When Cu3Sn [P6_3/mmc] ((11-20)-plane biaxial strain: +3%, cell clamped out of plane) is calculated with PET-MAD-S 1.6 (machine-learned potential) (remark: without LO-TO splitting), the highest-frequency Γ mode without LO–TO splitting is 183 cm⁻¹. We ran DFT (PBEsol) on RuPtCuAl [Pmmm] (remark: without LO-TO splitting) and found that its highest-frequency Γ mode without LO–TO splitting is 324 cm⁻¹. When Ta5Rh [P4/mmm] is calculated with HSE06 hybrid DFT (remark: without LO-TO splitting), the highest-frequency Γ mode without LO–TO splitting is 193 cm⁻¹. When AlGa2AsO7 [Cm] is calculated with DFT (PBEsol) (remark: without LO-TO splitting), the highest-frequency Γ mode without LO–TO splitting is 969 cm⁻¹. We ran HSE06 hybrid DFT on InGaSb2 [Pmm2] (remark: without LO-TO splitting) and found that its highest-frequency Γ mode without LO–TO splitting is 153 cm⁻¹. We ran r2SCAN meta-GGA on Nb5Pb3 [Cmmm] (remark: without LO-TO splitting) and found that its highest-frequency Γ mode without LO–TO splitting is 222 cm⁻¹. When LuHTeSe [Pm] is calculated with HSE06+D3 (remark: without LO-TO splitting), the highest-frequency Γ mode without LO–TO splitting is 2409 cm⁻¹. We ran r2SCAN meta-GGA on CsKBe2Br6 [Cm] (+1.5% biaxial strain in the (100) plane, other dimensions held) (remark: without LO-TO splitting) and found that its highest-frequency Γ mode without LO–TO splitting is 537 cm⁻¹. When polar orthorhombic ZrO2 ((010)-plane biaxial strain: +1%, cell clamped out of plane) is calculated with r2SCAN meta-GGA (remark: without LO-TO splitting), the highest-frequency Γ mode without LO–TO splitting is 715 cm⁻¹. When unstrained ZrO2 (monoclinic, P21/c) is measured, the highest zone-centre phonon is 753 cm⁻¹ (powder, Raman spectroscopy). We ran HSE06 hybrid DFT on CoNiAl2 [P4/mmm] (lattice fixed to that of CoNiZn2) (remark: without LO-TO splitting) and found that its highest-frequency Γ mode without LO–TO splitting is 380 cm⁻¹. When MnGaGe [P4/nmm] (ε_biax = -2.4% in the (100) plane) is calculated with DFT (PBEsol) (remark: without LO-TO splitting), the highest-frequency Γ mode without LO–TO splitting is 298 cm⁻¹. When HfNbN2 [P-3m1] is calculated with SevenNet-0 (machine-learned potential) (remark: without LO-TO splitting), the highest-frequency Γ mode without LO–TO splitting is 590 cm⁻¹. When MgLa2Ag [Fm-3m] is calculated with PET-OMat-S (machine-learned potential) (remark: without LO-TO splitting), the highest-frequency Γ mode without LO–TO splitting is 194 cm⁻¹. We ran r2SCAN meta-GGA on PbSi3C3Sn [Pm] (-2% biaxial strain in the (001) plane) (remark: without LO-TO splitting) and found that its highest-frequency Γ mode without LO–TO splitting is 892 cm⁻¹. When CsRbMg2Sb2 [P4mm] is calculated with vdW-DF3-opt1 (remark: without LO-TO splitting), the highest-frequency Γ mode without LO–TO splitting is 256 cm⁻¹. We ran DFT-LDA on LaPtSb [F-43m] (remark: without LO-TO splitting) and found that its highest-frequency Γ mode without LO–TO splitting is 158 cm⁻¹.